Compound  Space group  Case  experiment  Method  Remark  Result
WMoO6  P4/nmm, #129  -  -  DFT-LDA  -  volume 13.6 Å³ per atom
MnCoZn2  I4/mmm, #139  pressurized to 3 GPa  -  vdW-DF  -  computed band gap 0.00 eV
W4GeC2As  P-6m2  -  -  HSE06 hybrid DFT  -  computed band gap 0.00 eV
Sc8AsPBi6  Immm, #71  +1% isotropic strain within the (100) plane  -  SevenNet-l3i5 (machine-learned potential)  -  volume 25.8 Å³ per atom
SrCaPd2Al4Si2  C2, #5  -2.4% isotropic strain within the (100) plane  -  r2SCAN meta-GGA  -  density of states within about 0.2 eV of the Fermi level 0.259 states/eV per atom; mean in-plane stress, positive in tension -3.939 GPa
C10H10Br2N2  P-1  at 2 GPa  -  HISS  -  computed band gap 2.32 eV
Mn4CuGaC2  P-6m2, #187  -  -  DFT (PBEsol)  -  computed band gap 0.00 eV
TaNb2S3Se3  P3m1, #156  -  -  vdW-DF3-opt1  -  density of states within about 0.2 eV of the Fermi level 0.624 states/eV per atom
stannic sulfide  -  2D sheet  -  PBEsol+D3(BJ)  -  electron affinity 5.20 eV
Co3Ag3Cu  Cm  -  -  r2SCAN meta-GGA  -  mean distance from the Ag site to its 12 nearest neighbours 2.769 Å
NbTaGe  P4/nmm  -  -  vdW-DF2  doubtful: it includes the strain energy of another functional's geometry  formation energy -0.02 eV per atom
TiRuFeAl  F-43m, #216  -  -  r2SCAN meta-GGA  without LO-TO splitting  highest zone-center phonon frequency 334 cm⁻¹
Hf2MoC2N  Imm2, #44  -  -  PET-MAD-S 1.6 (machine-learned potential)  -  shear modulus (Hill average) 136.5 GPa; Young's modulus (Hill average) 347.3 GPa; Poisson's ratio (Hill average) 0.272; longitudinal speed of sound in a polycrystal 6.077 km/s; transverse speed of sound in a polycrystal 3.399 km/s; elastic Debye temperature 499.0 K
ZnWN2  P63/mmc, #194  -  -  DFT (PBEsol)  doubtful: the gap is so narrow that the bands may be inverted  hole mass (harmonic mean over directions) 0.653 m_e
lithium iodide  P63/mmc, #194  -  LiI (rocksalt, Fm-3m): Debye temperature = 178 K (from elastic constants, low-temperature limit)  rev-vdW-DF2  -  elastic Debye temperature 194.5 K
BeCaO2  I-42d, #122  +1.5% biaxial (001) strain at constant perpendicular cell length  -  DD-PBE0  -  onset of strong absorption (10 per μm) 8.055 eV; reflectance at 589 nm 7.466 %; refractive index at 589 nm 1.752; extinction coefficient at 589 nm 0.000; refractive index at 193 nm 1.977; extinction coefficient at 193 nm 0.000
SrHOBr  P63mc, #186  -  -  MGGAC  -  hole mass (harmonic mean over directions) 1.502 m_e
Au2InBi  P4/mmm, #123  -  -  DFT (PBEsol)  -  volume 23.8 Å³ per atom
ScCu2Al3  P6/mmm, #191  -  -  r2SCAN meta-GGA  -  volume 15.6 Å³ per atom
H4NI  P4/nmm, #129  -  -  DFT-LDA  -  elastic constant C33 23.67 GPa; elastic constant C44 8.33 GPa; Poisson's ratio (Hill average) 0.246
HfNbSe2Te2  C2/m, #12  +1% biaxial (100) strain at constant perpendicular cell length  -  HSE06 hybrid DFT  -  density of states within about 0.2 eV of the Fermi level 0.314 states/eV per atom
ReMoSe4  Cmm2, #35  -  -  r2SCAN+rVV10  -  density 7.928 g/cm³; mean distance to the nearest neighbour 2.508 Å; lattice constant a 3.275 Å; lattice constant b 13.33 Å; lattice constant c 5.740 Å; mean distance from the Re site to its 6 nearest neighbours 2.516 Å
α-stannous selenide  -  +2.25% shear, axes [100] and [001]  unstrained SnSe (orthorhombic layered Pmcn, Pnma): smallest direct gap = 1.05 eV (300 K, polarised white-light reflection/transmission)  HSE06 hybrid DFT  -  computed smallest direct gap 1.406 eV
TaRh  P21/m, #11  -  -  DFT (PBEsol)  -  density of states within about 0.2 eV of the Fermi level 0.665 states/eV per atom; mean Fermi velocity 4.721 10⁵ m/s; shear modulus (Hill average) 84.96 GPa; Young's modulus (Hill average) 229.0 GPa; energy relative to the Pmma structure 8.58 meV/atom; Poisson's ratio (Hill average) 0.347
silver iron disulfide  P63/mmc, #194  -  -  DFT (PBEsol)  -  net magnetic moment 0.25 μB per atom
VSeS  Pm, #6  in the ferromagnetic phase  -  rev-vdW-DF2  -  density of states within about 0.4 eV of the Fermi level 0.617 states/eV per atom; spin polarisation near the Fermi level -8.45 %; largest spin moment on one atom 0.631 μB
bismuth nickel oxide  R3m, #160  -  -  rSCAN  -  net magnetic moment 0.20 μB per atom
Ti3NbSe8  P-3m1, #164  -  -  rev-vdW-DF2  -  volume 21.5 Å³ per atom
RbCaRhF6  F-43m, #216  -  -  DFT-LDA  -  computed smallest direct gap 2.043 eV
Hg2Cd2S2TeSe  P4/mmm, #123  -  -  r2SCAN meta-GGA  -  formation energy -0.28 eV per atom
Pt2Ag5Au5  Pmmm, #47  +2% [010] uniaxial strain  -  DFT (PBEsol)  -  density of states within about 0.4 eV of the Fermi level 0.381 states/eV per atom; energy relative to the unstrained cell 1.814 meV/atom; uniaxial stress, positive in tension 1.765 GPa
Sb2Se2Te  R-3m  +2% uniaxial strain along [11-20]  unstrained Sb2Se2Te (R3m): volume = 28.79 Å³/atom (diffraction)  r2SCAN+D3(BJ)  -  volume 29.0 Å³ per atom